First-principles data

Sr2Gd2Pd5P5 in Cmcm was studied in PBE+U, where its lattice constant a equals 4.150 Å, its lattice constant b equals 31.88 Å and its lattice constant c equals 8.272 Å.

Mo1 O6 W1 in Cmmm was studied in r2SCAN, where its longest distance from O to its first shell of neighbours equals 1.907 Å.

niobium dioxide in C2/m (+2.25% biaxial strain in the (001) plane) was studied in PBE, where its longest distance from Nb to its first shell of neighbours equals 2.585 Å and its strain normal to the (001) plane equals -1.490 %.

wurtzite GaN in P63mc was studied in GW (G0W0@PBE), where its calculated smallest direct gap equals 3.115 eV. Experimentally, GaN (P63mc) has a band gap of 3.45 eV (wurtzite, 298 K).

β-tin nitride was studied in PBE, where its energy relative to the I-43d structure equals -23.22 meV/atom.

Within MACE-MPA-0 (machine-learned potential), C1 N2 Ti3 in Immm (remark: without LO-TO splitting) is found to have a highest zone-center phonon frequency of 634 cm-1.

nitratine (sodium nitrate) in R3̄c (+1% uniaxial strain along [11-20], other dimensions held) was studied in MS2, where its calculated smallest direct gap equals 3.868 eV.

IrCuAl6 in P-6m2 was studied in PET-OMat-S (machine-learned potential) (remark: without LO-TO splitting), where its highest zone-center phonon frequency equals 378 cm-1.

Er1 Ni1 Sn4 in Cmmm was studied in PBE, where its formation energy equals -0.3 eV/atom.

Within r2SCAN, Ga4AlBN6 in P3m1 is found to have a volume of 10 Å³/atom.

Ga2 In1 N3 in P6₃mc was studied in GFN1-xTB (tight binding), where its volume equals 14 Å³/atom.

Within PBE, Br4 Cu5 F1 in I4/mmm (remark: doubtful) is found to have a density of states within about 0.2 eV of the Fermi level of 0.056 states/eV per atom.

Within r2SCAN, tellurium in Pm3̄m (-3% uniaxial strain along [110]) (remark: doubtful) is found to have an energy relative to the unstrained cell of 1.860 meV/atom.

Al7 Co4 Cu3 in P3m1 was studied in MACE-MPA-0 (machine-learned potential), where its formation energy equals -0.1 eV/atom.

Within HSE06@PBE, Ga3 In1 O6 in Cm is found to have a calculated band gap of 3.6 eV. When (In0.25Ga0.75)2O3 (alloy) is measured, the band gap is 4.55 eV (PLD film).

A two-dimensional crystal of germanium monosulfide was studied in PBE (remark: doubtful: it relaxed to a cell whose proportions differ from the given one's by over 8%), where its lowest optical phonon at the zone centre (negative if imaginary) equals 86.81 cm⁻¹.

C3 Mo1 N3 Ta5 in P3m1 was studied in PBEsol, where its volume equals 11 Å³/atom.

Al1 Pt1 Y1 in P6̄2m (on the lattice of YPtIn) was studied in LDA, where its density of states within about 0.2 eV of the Fermi level equals 0.706 states/eV per atom.

L10 NiFe in P4/mmm (+0.75% uniaxial strain along [001]) was studied in PBE, where its volume equals 11 Å³/atom. Measurements on unstrained NiFe (P4/mmm) find a volume of 11.49 Å³/atom (diffraction).

O3 Sc4 Te3 in P2/m was studied in PBE, where its volume equals 19 Å³/atom.

Within PET-OMAD-S (machine-learned potential), ScInGaAlN4 in P1 (P1 order with 67% unlike pairs) is found to have a volume of 13 Å³/atom.

Within PBE, Cd1 Mg2 O4 Zn1 in Pm (+1.6% biaxial strain in the (001) plane, other dimensions held) is found to have a hole mass (harmonic mean over directions) of 0.818 m_e, an energy relative to the unstrained cell of 4.645 meV/atom and a mean in-plane stress, positive in tension of 3.622 GPa.

Ge3 Si5 in P3m1 was studied in r2SCAN, where its volume equals 21 Å³/atom.

Within PBEsol, Al1 Ba1 Ga1 H2 O3 in P6̄2c (on the lattice of BaAlGaO3F2) is found to have a calculated band gap of 2.6 eV.

B1 vanadium carbide (at 15 GPa) was studied in PET-MAD-S 1.6 (machine-learned potential) (remark: without LO-TO splitting), where its highest zone-center phonon frequency equals 589 cm-1.

Within MACE-MPA-0 (machine-learned potential), Al2 Hf1 O6 Sr1 in Imm2 is found to have a volume of 11 Å³/atom.

Within rev-vdW-DF2, S1 Sn1 Te1 in P6̄m2 (remark: doubtful: it includes the strain energy of another functional's geometry) is found to have a formation energy of 0.0 eV/atom.

WC-type niobium nitride (-1% biaxial strain in the (0001) plane) was studied in PBE, where its density of states within about 0.2 eV of the Fermi level equals 0.107 states/eV per atom, its energy relative to the unstrained cell equals 5.404 meV/atom and its mean in-plane stress, positive in tension equals -7.620 GPa.

Within PBEsol, As1 Ga3 Sb2 in Imm2 is found to have a lowest optical phonon at the zone centre (negative if imaginary) of 53.00 cm⁻¹.

Within PBEsol, vanadium dioxide in I4/mmm (spins ferromagnetic) is found to have a lattice constant a of 9.802 Å, a lattice constant c of 5.777 Å, a density of 1.985 g/cm³ and a mean distance to the nearest neighbour of 1.761 Å. In the lab, VO2 (P21/c) shows a density of 4.65 g/cm³ (specific gravity).

GaAl2 in P-3m1 (-1.2% biaxial strain in the (0001) plane) was studied in LDA (remark: doubtful: the k-mesh, or the interpolation on it, may be too coarse), where its lowest optical phonon at the zone centre (negative if imaginary) equals 59.79 cm⁻¹.

Within MACE-MPA-0+D3(BJ) (machine-learned potential), Ba2 O6 Pb1 Zr1 in P4/mmm is found to have a shear modulus (Hill average) of 70.72 GPa, a Young's modulus (Hill average) of 179.9 GPa, an elastic constant C11 of 225.3 GPa, an elastic constant C12 of 97.65 GPa, an elastic constant C13 of 72.59 GPa and an elastic constant C33 of 248.6 GPa.